We ran r2SCAN+U on Cs6Co4O11 [C2/m, no. 12] and found that its E_form is -1.3 eV per atom. We ran r2SCAN on LiNi3Si [R3m, no. 160] and found that its calculated bandgap is 0.0 eV. When HfCo [Pnma, no. 62] is calculated with r2SCAN, the volume is 16 Å3/atom. In experiments on HfCo (Pm-3m), the volume is 15.84 Å³/atom (diffraction). We ran r2SCAN+U on Sr4Co4O11 [R-3m] and found that its highest magnetic moment on any atom is 2.89 μB, its volume magnetization μ0M is 0.28 T and its energy of the lowest non-ferromagnetic order relative to the ferromagnetic state is -67 meV per magnetic atom. When LiGaSi2O6 [Aea2, no. 41] is calculated with r2SCAN, the E_form is -2.7 eV per atom. We ran r2SCAN on LiPt2Zn [I4/mmm, no. 139] and found that its volume is 14 Å3/atom. When BaReO3N [P2_1/c, no. 14] is calculated with HSE06, the calculated minimum direct energy gap is 5.04 eV, the calculated energy gap including spin-orbit interaction is 4.97 eV and the theoretical density is 5.85 g/cm³. When CsKNb2Se6 [Cm, no. 8] is calculated with HSE06, the calculated bandgap is 0.3 eV. We ran r2SCAN+rVV10 on LuYBr6 [R-3] and found that its theoretical density is 4.92 g/cm³, its signed distance to the hull of all other phases (positive above) is 38 meV atom⁻¹ and its energy of cohesion is 4.29 eV per atom. We ran LDA on KLaCu2As2 [P-3m1, no. 164] and found that its theoretical density is 5.81 g/cm³ and its DOS at the Fermi level is 0.175 per eV per atom. We ran r2SCAN on CsCu2F6 [I4_1/amd, no. 141] and found that its theoretical density is 4.67 g/cm³, its signed distance to the hull of all other phases (positive above) is -47 meV atom⁻¹, its energy of cohesion is 3.67 eV per atom and its DOS at the Fermi level is 0.13 per eV per atom. We ran r2SCAN on GeS2 [Pna2_1, no. 33] and found that its volume is 24 Å3/atom. Experimentally, GeS2 (I-42d) has a volume of 22.88 Å³/atom (diffraction). When Li2SrCaN2 [P-4m2, no. 115] is calculated with AFQMC on the volume (against r2SCAN), the relative change in cell volume on going from DFT to auxiliary-field QMC is 1.0 %. When Ca2FeIrO6 [C2/m, no. 12] is calculated with r2SCAN, the net magnetic moment μ is 0.0 μB/atom. When Sr4CoO5 [Pmmn, no. 59] is calculated with a learned potential, on a structure that the potential relaxed and DFT didn't, the volume of the MLFF-optimized structure without DFT optimization is 15.68 Å3/atom, the energy of formation ΔEf from a machine-learned interatomic potential at the geometry optimized with that potential rather than DFT is -2.682 eV per atom and the energy relative to competing phases from a machine-learning potential, on a geometry optimized with the potential but not with DFT is 28 meV atom⁻¹. When Zr2N2Te [I4/mmm, no. 139] (compare: structure) is calculated with LDA, the volume in the local-density approximation is 16.55 Å3/atom and the LDA-calculated formation enthalpy ΔHf at 0 K is -1.594 eV per atom.